1. ordered Cd₀.₅Zn₀.₅S (P6₃mc, hexagonal): DFT (PBEsol) calculated min. direct gap 1.301 eV
2. BaS₃ (P4̄2₁m, tetragonal), -3% biaxial strain in the (110) plane, other dimensions held: DFT (PBEsol) calculated min. direct gap 1.235 eV; vs lab value: BaS3 (P-421m): optical gap = 2.6 eV (give or take 0.1, at room temperature, from a Tauc plot of transmittance, on a polycrystalline film)
3. ordered K₁.₇₅Na₀.₂₅O (P4̄3m, cubic): DFT (PBEsol) calculated Eg 1.75 eV
4. LT-TiPtGe: rSCAN cell volume per atom 17.5 Å³ per atom
5. rock salt CaS (Fm3̄m, cubic), -2% uniaxial strain along [001]: MACE-MPA-0+D3(BJ) (machine-learned potential) E(ε) − E(0) 4.098 meV atom⁻¹, uniaxial stress (tension positive) -3.032 GPa
6. BaAlGeH (P3m1), +0.8% uniaxial strain along [0001]: DFT (PBE) E(ε) − E(0) 0.200 meV atom⁻¹, uniaxial stress (tension positive) 0.434 GPa
7. antiperovskite La₃AlN (Pm3̄m, cubic): DFT (PBEsol) intrinsic resistivity at 300 K 32.7 μΩ-cm
8. hexagonal close-packed Re, at 4 GPa: DFT (PBE) frequency of the lowest Γ-point optical mode (negative values denote imaginary frequencies) 95.82 1/cm
9. cubic BN, +2% biaxial strain in the (001) plane, other dimensions held: GLLB-SC hole effective mass (harmonic mean over directions) 0.548 m0
10. cuprite Cu₂O, at 15 GPa: DFT (PBEsol) (remark: doubtful) ε∞ (isotropic average) 12.18, zero-frequency electronic refractive index (directional average) 3.490; vs lab value: Cu2O (Pn-3m) at ambient pressure: electronic permittivity = 6.46; Cu2O (cuprite, Pn-3m) at ambient pressure: refractive index = 2.849 (red light)
11. zinc blende CdS (F4̄3m, cubic), -2.25% biaxial strain in the (111) plane: DFT-LDA hole effective mass (harmonic mean over directions) 0.284 m0, E(ε) − E(0) 8.232 meV atom⁻¹, ⟨σ∥⟩ (tension positive) -2.457 GPa; vs lab value: unstrained CdS (phase not stated): hole mass = 0.8 m_e (weighted average)
12. NaTlO₂ (R3̄m, rhombohedral), at 4.5 GPa: PET-OMAD-S (machine-learned potential) cell volume per atom 12.8 Å³ per atom
13. SrSnGe (P6̄m2, hexagonal), on the lattice of SrAlGe: DFT (PBEsol) density of states within about 0.2 eV of the Fermi energy 0.548 states/eV per atom, average electron speed at the Fermi level 6.392 10⁵ m/s, Drude ħω_p (rms average over x, y and z) 5.521 eV, ħω_p,ab 6.300 eV, Drude plasma energy ħω_p along the c axis 3.474 eV, direction-averaged resistivity scaling figure of merit (ρ0λ) 12.48 10⁻¹⁶ Ω m²
14. Heusler LiIrGa₂, at 3 GPa: optB88-vdW calculated Eg 0.00 eV; vs lab value: LiIrGa2 (Fm-3m) at ambient pressure: band gap = 0 eV (a metal, no gap)
15. Ta₃TiC₄ (P4/mmm, tetragonal): PET-OMAD-S (machine-learned potential) polycrystalline shear modulus in the Voigt-Reuss-Hill approximation 167.3 GPa, VRH Young's modulus 422.1 GPa, c11 508.1 GPa, c12 257.4 GPa, c13 121.4 GPa, c33 637.0 GPa
16. Ca₂SeO (P4/mmm, tetragonal): DFT (PBEsol) bulk modulus B 66 GPa
17. Zn2SeTe (P-4m2): DFT-LDA cell volume per atom 24.0 Å³ per atom
18. Rb₂Te (Fm3̄m, cubic), on the lattice of Rb2Se: DFT (PBE) me* 0.30 m0
19. D022 TaAl₃: vdW-DF density of states within about 0.2 eV of the Fermi energy 0.160 states/eV per atom, average electron speed at the Fermi level 3.312 10⁵ m/s
20. rutile SnO₂ (P4₂/mnm, tetragonal), started as Pnnm: DFT (PBE) energy difference ΔE vs. the rutile-type polymorph 0.000 meV atom⁻¹
21. LaCo2B2 (I4/mmm), +1% uniaxial strain along [001]: DFT (PBEsol) calculated Eg 0.00 eV; vs lab value: unstrained LaCo2B2 (I4/mmm): band gap = 0 eV (metallic, no gap)
22. WHfN₂ (P6̄m2, hexagonal): DFT (PBEsol) (remark: doubtful) phonon contribution to the basal-plane electrical resistivity at 300 K 23.70 μΩ-cm, ρph(300 K) along c 246.3 μΩ-cm, electron-phonon coupling constant λ 0.148, electronic mean free path ℓ at 300 K 14.07 nm
23. fluorite CaF₂: DFT (PBE) polycrystalline shear modulus in the Voigt-Reuss-Hill approximation 38.27 GPa, VRH Young's modulus 98.76 GPa, c11 154.0 GPa, c12 40.83 GPa, c44 29.31 GPa; vs lab value: shear modulus = 42.5 GPa (fluorite), Young's modulus = 111 GPa (polycrystal, conventional grain size), C11 = 164.2 GPa (298 K, adiabatic), C12 = 44.8 GPa (single crystal), C44 = 33.8 GPa (single crystal, 295.5 K)
24. Ga (Cmce): LDA (VWN) density of states within about 0.2 eV of the Fermi energy 0.215 states/eV per atom, average electron speed at the Fermi level 7.763 10⁵ m/s